1. In5Ga2P5As2 (R3m, No. 160), under an applied pressure of 3 GPa: r2SCAN+D3(BJ)-ATM calculated lowest direct bandgap 0.711 eV
2. stannic sulfide (SnS2) (R-3m, No. 166), (0001) plane strained biaxially by +0.8%: r2SCAN+D3(BJ) calculated lowest direct bandgap 1.992 eV [measured: unstrained SnS2 (CdI2 type, P-3m1): smallest direct gap 2.88 eV (single crystal, forbidden direct transitions, optical absorption)]
3. LaPdP (F-43m, No. 216): HSE calculated lowest direct bandgap 1.618 eV, directional harmonic mean hole mass ⟨1/mh*⟩⁻¹ 0.206 m_0
4. HfSiSe4 (I41/amd, No. 141): r2SCAN+D3(BJ) calculated lowest direct bandgap 1.342 eV
5. In2GaAlSb4 (P-4m2, No. 115): r²SCAN calculated lowest direct bandgap 0.432 eV
6. ThOsH6 (R-3m, No. 166), (10-10) plane strained biaxially by +1%: HSE12 calculated lowest direct bandgap 4.080 eV
7. Ga7NAs6 (R3): evGW0@PBEsol calculated lowest direct bandgap 1.040 eV
8. indium(II) sulfide (InS) (Pnnm, No. 58), (001) biaxial strain, ε∥ = +1.6%, ε⊥ = 0: HSE (remark: doubtful: the result may owe much to the strain of another method's geometry) calculated lowest direct bandgap 2.466 eV [measured: unstrained InS (orthorhombic, Pnnm): smallest direct gap 2.58 eV (single crystal, 10 K, optical absorption)]
9. Sn2Ge2SSe3 (Pm, No. 6), (001) biaxial strain, ε∥ = +3%, ε⊥ = 0: HSE calculated lowest direct bandgap 1.611 eV
10. zinc monoselenide (ZnSe): revPBE0 calculated lowest direct bandgap 3.179 eV [measured: band gap 2.7 eV (zincblende, 298 K)]
11. SrSbNO2 (Ima2, No. 46): revPBE0 calculated lowest direct bandgap 2.124 eV
12. Ba2ZrTiN4 (P4mm, No. 99): HSE03 calculated lowest direct bandgap 1.720 eV
13. pseudobrookite-type Sc2TiO5: HISS calculated lowest direct bandgap 5.824 eV
14. CsKPb2O3 (C2, No. 5): RS-DDH calculated lowest direct bandgap 3.103 eV
15. Al2STe2 (Imm2, No. 44): HISS calculated lowest direct bandgap 3.761 eV, shear modulus (VRH average) 17.86 GPa, E_VRH 43.22 GPa, νH 0.210, speed of sound (longitudinal, polycrystalline) 3.546 km s⁻¹, polycrystalline transverse sound velocity 2.149 km s⁻¹
16. chalcopyrite-type CuPN2, ε_[110] = +2.25%, uniaxial: HSE calculated lowest direct bandgap 3.703 eV
17. SrCu2SiSSe3 (P1): HSE calculated lowest direct bandgap 2.303 eV, directional harmonic mean hole mass ⟨1/mh*⟩⁻¹ 0.725 m_0
18. Zn2Cd2SeTe3 (Amm2, No. 38): r²SCAN calculated lowest direct bandgap 0.921 eV
19. Ruddlesden-Popper Ba2SnO4 (I4/mmm), +3% shear strain between [001] and [100]: HSE calculated lowest direct bandgap 4.802 eV, total energy per atom referenced to zero strain 2.116 meV/atom, tangential stress 1.382 GPa
20. InAl7N5AsP2 (Pm), +2% uniaxial strain along [010]: GW (G0W0 from HSE06) calculated lowest direct bandgap 1.226 eV
21. CaF2 (Fm-3m), +3% biaxial strain in the (110) plane, other dimensions held: HSE calculated lowest direct bandgap 9.223 eV [measured: unstrained CaF2 (fluorite, Fm-3m): smallest direct gap 11.7 eV (single crystal, Γ15-Γ1 interband transition, above exciton peak, reflection spectra)]
22. In2GaAlAs4 (P-4m2): r2SCAN+rVV10 calculated lowest direct bandgap 0.705 eV
23. AlGaN2 (R3m), -1.6% biaxial strain in the (0001) plane: HSE calculated lowest direct bandgap 4.007 eV
24. B4P3N (Imm2, No. 44), (010) plane strained biaxially by +3%: evGW@r2SCAN calculated lowest direct bandgap 1.483 eV